{"compound": "vacancy-ordered double perovskite SnCs2Cl6", "space_group": "Fm-3m", "system": "+2% biaxial strain in the (001) plane, other dimensions held", "method": "PBE", "mean distance to the nearest neighbour [Å]": 2.782, "shortest distance from Cs to its first shell of neighbours [Å]": 3.842, "longest distance from Cs to its first shell of neighbours [Å]": 3.877}
{"compound": "MoNbN2", "space_group": "P-6m2", "system": "at 7.5 GPa", "method": "PBE", "volume [Å³/atom]": 10.3}
{"compound": "WTiSiGe", "space_group": "Pmm2", "method": "LDA", "density of states within about 0.2 eV of the Fermi level [states/eV per atom]": 0.437}
{"compound": "LiCuBr2", "space_group": "P-4m2", "method": "PBE+D3(BJ)", "static dielectric constant": 5.9}
{"compound": "TiBrCl", "space_group": "P4/nmm", "method": "optB86b-vdW", "remark": "doubtful", "mean electron effective mass [m_e]": 1.13}
{"compound": "LaRbS2", "space_group": "R-3m", "method": "PET-OMat-S (machine-learned potential)", "remark": "without LO-TO splitting", "highest zone-center phonon frequency [cm-1]": 234}
{"compound": "MnCdSeTe", "space_group": "Cm", "method": "PBEsol", "remark": "doubtful: the gap is so narrow that the bands may be inverted", "hole mass (harmonic mean over directions) [m_e]": 0.114}
{"compound": "B2 PdTi", "method": "MACE-MPA-0 (machine-learned potential)", "volume [Å³/atom]": 16.2, "experiment": "volume = 16.08 Å³/atom (diffraction)"}